Simulation summary

- NbTaN2 [C2, #5]: DFT (PBEsol) volume per atom 10.7 Å³/atom
- SnMgPb4Te6 [P-3m1, #164]: DFT (PBE) (remark: without LO-TO splitting) top zone-centre optical mode 191 cm⁻¹
- Co6AsP [C2, #5], -1.5% biaxial strain in the (010) plane, other dimensions held: DFT (PBEsol) magnetic moment 0.68 μ_B/atom
- Mo3W2NbC6 [P3m1, #156]: MACE-MPA-0 (machine-learned potential) volume per atom 10.5 Å³/atom
- W3Ta2 [Fmmm, #69], +1% uniaxial strain along [100]: EAM (force field) strain-induced change in total energy 1.344 meV per atom, uniaxial stress (tension positive) 2.585 GPa
- Pb2SbTaO6 [P4/mmm, #123], at 8 GPa: DFT (PBE) calculated bandgap 0.00 eV
- wurtzite BeTe [P63mc]: DFT (PBEsol) bulk elastic modulus 61 GPa [experimental value: BeTe (zinc blende (B3), F-43m): bulk modulus = 66.8 GPa (powder, 300 K)]
- HfZrO4 (HZO) [P-4m2, #115], +3% uniaxial strain along [110], other dimensions held: SevenNet-0 (machine-learned potential) strain-induced change in total energy 13.57 meV per atom, uniaxial stress (tension positive) 12.52 GPa
- klockmannite copper(II) selenide [P63/mmc, #194]: r2SCAN meta-GGA volume per atom 19.9 Å³/atom [experimental value: volume = 19.31 Å³/atom (diffraction)]
- BN (boron nitride) [P-6m2, #187], -3% biaxial strain in the (0001) plane: GFN1-xTB (tight binding) (remark: doubtful) m_e* 1.49 m₀
- In6NP3Sb2 [P3m1, #156], -2.4% uniaxial strain along [1-100]: DFT-LDA (remark: doubtful: the k-mesh, or the interpolation on it, may be too coarse) electronic density of states near the Fermi level (within about 0.4 eV) 0.101 states/eV per atom
- BiOF (bismuth oxyfluoride) [R-3m, #166]: HSE06@PBE calculated bandgap 4.21 eV [experimental value: BiOF (P4/nmm): band gap = 3.6 eV (approximate value)]
- double perovskite Ba2MgWO6 [Fm-3m]: DFT (PBEsol) static dielectric constant κ 21.4 [experimental value: static permittivity = 20 (perovskite, ceramic, microwave frequency)]
- WSeTe, sheet: DFT (PBEsol) mean 2D Young's modulus 111.7 N/m
- Ni3PtGeSi3 [Pm, #6], +4.5% biaxial strain in the (010) plane, other dimensions held: DFT (PBEsol) electronic density of states near the Fermi level (within about 0.2 eV) 0.367 states/eV per atom, strain-induced change in total energy 54.97 meV per atom, avg. in-plane stress (+ = tension) 13.80 GPa
- Sn2HfSSe5, nanosheet, +0.75% biaxial strain in its plane: DFT (PBEsol) strain-induced change in total energy 1.033 meV per atom, mean in-plane 2D stress (positive = tensile) 0.571 N/m
- WMoS4 [P-6m2]: PET-OMAD-S (machine-learned potential) (remark: doubtful: it includes the strain energy of another functional's geometry) formation enthalpy -0.94 eV/atom
- NbTaP2 [C2, #5]: PET-OMat-S+D3(BJ) (machine-learned potential) modulus of rigidity (Hill average) 119.3 GPa, E_Hill 300.4 GPa, isotropic Poisson ratio (VRH) 0.259, longitudinal sound velocity v_l (polycrystalline) 6.393 km s⁻¹, aggregate shear-wave velocity V_S 3.647 km s⁻¹, Θ_D (elastic) 483.6 K
- NbW2Ge2Si4 [C2/m, #12]: DFT (PBEsol) formation enthalpy -0.37 eV/atom
- NbZrPbBaO6 [P4mm, #99], at 5 GPa: DFT (PBEsol) volume per atom 13.5 Å³/atom
- V2SnPtSe8 [P3m1, #156]: r2SCAN meta-GGA magnetic moment 0.19 μ_B/atom
- NaIO2F2 [Cmcm]: DFT (PBEsol) first-shell Na bond distance (max.) 2.342 Å
- Al2PAs [R3m]: GFN1-xTB (tight binding) modulus of rigidity (Hill average) 33.58 GPa, E_Hill 86.63 GPa, C11 121.9 GPa, C12 47.33 GPa, C13 38.14 GPa, C33 127.7 GPa
- Zn3MgO4 [P3m1, #156]: r2SCAN meta-GGA volume per atom 11.8 Å³/atom
- YAl2 (yttrium dialuminide) [Fd-3m, #227]: PET-OMat-S (machine-learned potential) formation enthalpy -0.55 eV/atom [experimental value: formation enthalpy = -160.4 kJ/mol (Calvet calorimetry)]
- cubic CsPbF3 [Pm-3m], at 2 GPa: r²SCAN+rVV10 calculated minimum direct energy gap 3.110 eV
- α-cesium lead chloride: DFT (PBEsol) volume per atom 35.4 Å³/atom [experimental value: volume = 35.22 Å³/atom (diffraction)]
- B2 IrAl [Pm-3m, #221]: DFT (PBEsol) (remark: doubtful) electronic density of states near the Fermi level (within about 0.2 eV) 0.258 states/eV per atom
- GaMg6LiO8 [P4/mmm, #123]: DFT (PBE) unit-cell edge length a 4.233 Å, lattice parameter c 8.490 Å, calculated density 3.826 g/cm3, mean nearest-neighbour distance 2.042 Å, shortest O–neighbor distance in the first coordination shell 1.926 Å, first-shell O bond distance (max.) 2.318 Å
- TiZrSrBaO6 [Pmmm, #47]: LDA+U calculated minimum direct energy gap 2.535 eV
- Zn2SSe [R3m, #160], at 3 GPa: DFT (PBEsol) volume per atom 20.0 Å³/atom
- Ni6FeMn [P4/mmm, #123], -2.25% biaxial strain in the (110) plane, other dimensions held: MEAM (force field) strain-induced change in total energy 16.13 meV per atom, avg. in-plane stress (+ = tension) -10.81 GPa